First-principles data

Within GGA-PBEsol, NbScSr₂O₆ (P4/mmm) is found to have an elastic stiffness constant C33 of 305.1 GPa, an elastic stiffness constant C44 of 64.95 GPa, a polycrystalline Poisson's ratio ν (Hill average) of 0.265, a polycrystalline longitudinal sound velocity of 7.381 km/s, a transverse sound velocity v_t of the polycrystalline aggregate of 4.173 km/s and a Debye temperature derived from elastic moduli of 585.6 K.
MoHf₃S₈ (P3̄m1) was studied in rVV10, where its elastic stiffness constant C33 equals 47.27 GPa, its elastic stiffness constant C44 equals 12.18 GPa and its polycrystalline Poisson's ratio ν (Hill average) equals 0.232.
LaSc₃O₆ (R3) was studied in RPBE, where its elastic stiffness constant C33 equals 186.2 GPa, its elastic stiffness constant C44 equals 61.70 GPa, its polycrystalline Poisson's ratio ν (Hill average) equals 0.292, its polycrystalline longitudinal sound velocity equals 6.967 km/s, its transverse sound velocity v_t of the polycrystalline aggregate equals 3.778 km/s and its Debye temperature derived from elastic moduli equals 529.8 K.
Ga₂InP₃ (P6₃mc) was studied in GGA-PBE, where its elastic stiffness constant C33 equals 156.3 GPa, its elastic stiffness constant C44 equals 34.42 GPa, its polycrystalline Poisson's ratio ν (Hill average) equals 0.248, its empirically predicted hardness H_V equals 6.281 GPa, its polycrystalline longitudinal sound velocity equals 5.410 km/s and its transverse sound velocity v_t of the polycrystalline aggregate equals 3.132 km/s.
Within GGA-PBE, Sc₄BaSi₃ (P4/mmm) is found to have an elastic stiffness constant C33 of 74.90 GPa, an elastic stiffness constant C44 of 39.47 GPa, a polycrystalline Poisson's ratio ν (Hill average) of 0.240, a polycrystalline longitudinal sound velocity of 5.589 km/s, a transverse sound velocity v_t of the polycrystalline aggregate of 3.268 km/s and a Debye temperature derived from elastic moduli of 374.9 K.
Within DFT-LDA, beta-InSe (P63/mmc) is found to have an elastic stiffness constant C33 of 36.68 GPa and an elastic stiffness constant C44 of 7.99 GPa.
Within r²SCAN+D3(BJ)-ATM, TaAlBa₂O₆ (P4/mmm) is found to have an elastic stiffness constant C33 of 245.9 GPa, an elastic stiffness constant C44 of 134.6 GPa, a polycrystalline Poisson's ratio ν (Hill average) of 0.225, a polycrystalline longitudinal sound velocity of 6.682 km/s, a transverse sound velocity v_t of the polycrystalline aggregate of 3.982 km/s and a Debye temperature derived from elastic moduli of 561.3 K.
Within rev-vdW-DF2, ReSSe (P6̄m2) is found to have an elastic stiffness constant C33 of 63.81 GPa and an elastic stiffness constant C44 of 17.99 GPa.
Within GFN1-xTB (tight binding), GeSi₃C₄ (P3m1) is found to have an elastic stiffness constant C33 of 426.0 GPa and an elastic stiffness constant C44 of 107.8 GPa.
Within GGA-PBEsol, tetragonal GeO₂ is found to have an elastic stiffness constant C33 of 533.4 GPa, an elastic stiffness constant C44 of 142.2 GPa, a polycrystalline Poisson's ratio ν (Hill average) of 0.257, a polycrystalline longitudinal sound velocity of 8.152 km/s, a transverse sound velocity v_t of the polycrystalline aggregate of 4.659 km/s and a Debye temperature derived from elastic moduli of 729.7 K. When it is measured, the C33 is 599.4 GPa (rutile structure, 298 K), the C44 is 161.5 GPa (single crystal, ultrasonics), the Poisson's ratio is 0.256 (rutile, 293 K, Hill average of single-crystal elastic constants, ultrasonic pulse), the longitudinal speed of sound is 8.56 km/s (rutile, 298 K), the transverse speed of sound is 4.902 km/s (rutile, 293 K, Hill average of single-crystal elastic constants, ultrasonic pulse) and the Debye temperature is 870 K (tetragonal).
Within rev-vdW-DF2, 1T-HfS₂ is found to have an elastic stiffness constant C33 of 43.40 GPa, an elastic stiffness constant C44 of 11.97 GPa and a polycrystalline Poisson's ratio ν (Hill average) of 0.218.
Within r²SCAN, CdCaGeP₂ (P6₃mc) is found to have an elastic stiffness constant C33 of 91.17 GPa, an elastic stiffness constant C44 of 24.79 GPa, a polycrystalline Poisson's ratio ν (Hill average) of 0.275, a polycrystalline longitudinal sound velocity of 4.824 km/s, a transverse sound velocity v_t of the polycrystalline aggregate of 2.689 km/s and a Debye temperature derived from elastic moduli of 312.0 K.
Hg₂Sr (P6/mmm) was studied in r²SCAN, where its elastic stiffness constant C33 equals 36.07 GPa, its elastic stiffness constant C44 equals 13.17 GPa, its polycrystalline Poisson's ratio ν (Hill average) equals 0.315, its polycrystalline longitudinal sound velocity equals 2.477 km/s, its transverse sound velocity v_t of the polycrystalline aggregate equals 1.288 km/s and its Debye temperature derived from elastic moduli equals 139.9 K.
Within GGA-PBEsol, GaAl₂As₂Bi (P3m1) is found to have an elastic stiffness constant C33 of 117.6 GPa, an elastic stiffness constant C44 of 26.84 GPa, a polycrystalline Poisson's ratio ν (Hill average) of 0.278, a polycrystalline longitudinal sound velocity of 4.339 km/s, a transverse sound velocity v_t of the polycrystalline aggregate of 2.405 km/s and a Debye temperature derived from elastic moduli of 270.5 K.
Within GGA-PBEsol, wurtzite MgO (at the lattice parameters of ZnO) is found to have an elastic stiffness constant C33 of 175.3 GPa, an elastic stiffness constant C44 of 48.91 GPa, a polycrystalline Poisson's ratio ν (Hill average) of 0.326, a polycrystalline longitudinal sound velocity of 8.198 km/s, a transverse sound velocity v_t of the polycrystalline aggregate of 4.168 km/s and a Debye temperature derived from elastic moduli of 609.8 K. As measured, unstrained MgO (Fm-3m) has a Poisson's ratio of 0.18 (295 K, Voigt-Reuss-Hill average of measured elastic constants) and a Debye temperature of 942 K (from elastic constants, from Voigt-Reuss-Hill speeds of measured elastic constants). As measured, unstrained MgO (rock salt, Fm-3m) has a longitudinal speed of sound of 9.696 km/s (293 K, Hill average of single-crystal constants, resonance) and a transverse speed of sound of 6.014 km/s (300 K, Hill average of single-crystal constants, ultrasonic pulse).
Within GGA-PBEsol, B2AsSb (P-4m2) is found to have an elastic stiffness constant C33 of 230.3 GPa, an elastic stiffness constant C44 of 119.1 GPa, a polycrystalline Poisson's ratio ν (Hill average) of 0.170, an empirically predicted hardness H_V of 15.33 GPa, a polycrystalline longitudinal sound velocity of 6.657 km/s and a transverse sound velocity v_t of the polycrystalline aggregate of 4.196 km/s.
Within PBE+D3(BJ), CdZnTe2 (P3m1) is found to have an elastic stiffness constant C33 of 85.04 GPa, an elastic stiffness constant C44 of 14.05 GPa, a polycrystalline Poisson's ratio ν (Hill average) of 0.351, a polycrystalline longitudinal sound velocity of 3.470 km/s, a transverse sound velocity v_t of the polycrystalline aggregate of 1.663 km/s and a Debye temperature derived from elastic moduli of 175.6 K.
Within GGA-PBE, Pb₃Si₂C (I4̄m2) is found to have an elastic stiffness constant C33 of 75.23 GPa, an elastic stiffness constant C44 of 34.76 GPa, a polycrystalline Poisson's ratio ν (Hill average) of 0.268, a polycrystalline longitudinal sound velocity of 3.469 km/s, a transverse sound velocity v_t of the polycrystalline aggregate of 1.953 km/s and a Debye temperature derived from elastic moduli of 216.4 K.
WO₃ (P4/nmm) was studied in GGA-PBEsol, where its elastic stiffness constant C33 equals 240.0 GPa, its elastic stiffness constant C44 equals 60.79 GPa, its polycrystalline Poisson's ratio ν (Hill average) equals 0.273, its polycrystalline longitudinal sound velocity equals 6.811 km/s, its transverse sound velocity v_t of the polycrystalline aggregate equals 3.805 km/s and its Debye temperature derived from elastic moduli equals 524.1 K. In experiments on WO3 (phase not stated), the Debye temperature is 380 K (1 to 55 K, calorimetric, heat capacity).
PbBr₂ (P3m1) was studied in rVV10, where its elastic stiffness constant C33 equals 21.33 GPa, its elastic stiffness constant C44 equals 8.93 GPa and its polycrystalline Poisson's ratio ν (Hill average) equals 0.323.
HfO₂ (P4₂/nmc) was studied in r²SCAN, where its elastic stiffness constant C33 equals 317.8 GPa, its elastic stiffness constant C44 equals 17.98 GPa and its polycrystalline Poisson's ratio ν (Hill average) equals 0.357. In experiments on HfO2 (phase not stated), the Poisson's ratio is 0.2.
Sn₂SSe₃ (P3m1) was studied in PBE+D3(BJ), where its elastic stiffness constant C33 equals 31.31 GPa and its elastic stiffness constant C44 equals 10.97 GPa.
Within GGA-PBE, TaN (P-6m2) (on the lattice of WN) is found to have an elastic stiffness constant C33 of 902.7 GPa and an elastic stiffness constant C44 of 272.9 GPa.
Within GGA-PBEsol, ZrHfC₂ (P4/mmm) is found to have an elastic stiffness constant C33 of 524.9 GPa, an elastic stiffness constant C44 of 164.1 GPa, a polycrystalline Poisson's ratio ν (Hill average) of 0.205, a polycrystalline longitudinal sound velocity of 7.049 km/s, a transverse sound velocity v_t of the polycrystalline aggregate of 4.293 km/s and a Debye temperature derived from elastic moduli of 608.7 K.
Within GGA-PBE, D023 Al₃Hf (I4/mmm) is found to have an elastic stiffness constant C33 of 202.7 GPa, an elastic stiffness constant C44 of 80.82 GPa, a polycrystalline Poisson's ratio ν (Hill average) of 0.191, a polycrystalline longitudinal sound velocity of 5.848 km/s, a transverse sound velocity v_t of the polycrystalline aggregate of 3.614 km/s and a Debye temperature derived from elastic moduli of 459.9 K.
Mg₆BSi₂ (P6̄2m) was studied in GGA-PBE, where its elastic stiffness constant C33 equals 97.08 GPa, its elastic stiffness constant C44 equals 37.94 GPa, its polycrystalline Poisson's ratio ν (Hill average) equals 0.227, its polycrystalline longitudinal sound velocity equals 7.319 km/s, its transverse sound velocity v_t of the polycrystalline aggregate equals 4.348 km/s and its Debye temperature derived from elastic moduli equals 548.7 K.
Within GGA-PBE, ZnMgO₂ (P3m1) is found to have an elastic stiffness constant C33 of 169.6 GPa, an elastic stiffness constant C44 of 43.43 GPa, a polycrystalline Poisson's ratio ν (Hill average) of 0.336, a polycrystalline longitudinal sound velocity of 6.617 km/s, a transverse sound velocity v_t of the polycrystalline aggregate of 3.285 km/s and a Debye temperature derived from elastic moduli of 476.1 K.
Within r²SCAN, wurtzite GaN (P6₃mc) is found to have an elastic stiffness constant C33 of 413.6 GPa, an elastic stiffness constant C44 of 97.29 GPa, a polycrystalline Poisson's ratio ν (Hill average) of 0.259, an empirically predicted hardness H_V of 17.00 GPa, a polycrystalline longitudinal sound velocity of 7.550 km/s and a transverse sound velocity v_t of the polycrystalline aggregate of 4.304 km/s. Experimentally, GaN (P63mc) has a C33 of 398 GPa (single crystal, 300 K), a C44 of 98 GPa (wurtzite, single crystal, 303 K, resonant ultrasound spectroscopy with laser-Doppler interferometry), a Poisson's ratio of 0.183 (298 K), a Vickers hardness of 12 GPa (295 K), a longitudinal speed of sound of 8 km/s (wurtzite) and a transverse speed of sound of 4.444 km/s (single crystal, average of measured single-crystal elastic constants).
Within GGA-PBEsol, NbCs₃O₈ (I4̄2m) is found to have an elastic stiffness constant C33 of 42.02 GPa, an elastic stiffness constant C44 of 8.30 GPa, a polycrystalline Poisson's ratio ν (Hill average) of 0.327, a polycrystalline longitudinal sound velocity of 3.156 km/s, a transverse sound velocity v_t of the polycrystalline aggregate of 1.599 km/s and a Debye temperature derived from elastic moduli of 201.7 K.
Bi₂Mg₂Ca (P3̄m1) was studied in r²SCAN, where its elastic stiffness constant C33 equals 68.28 GPa, its elastic stiffness constant C44 equals 26.99 GPa, its polycrystalline Poisson's ratio ν (Hill average) equals 0.226, its polycrystalline longitudinal sound velocity equals 3.635 km/s, its transverse sound velocity v_t of the polycrystalline aggregate equals 2.164 km/s and its Debye temperature derived from elastic moduli equals 229.3 K.
Within AM05, SnSi₃ (P4̄m2) is found to have an elastic stiffness constant C33 of 120.7 GPa and an elastic stiffness constant C44 of 56.79 GPa.
Within WC, 2H-AlP is found to have an elastic stiffness constant C33 of 172.5 GPa, an elastic stiffness constant C44 of 35.90 GPa, a polycrystalline Poisson's ratio ν (Hill average) of 0.284, an empirically predicted hardness H_V of 6.657 GPa, a polycrystalline longitudinal sound velocity of 7.888 km/s and a transverse sound velocity v_t of the polycrystalline aggregate of 4.333 km/s. In experiments on AlP (F-43m), the microindentation hardness is 5.5 GPa.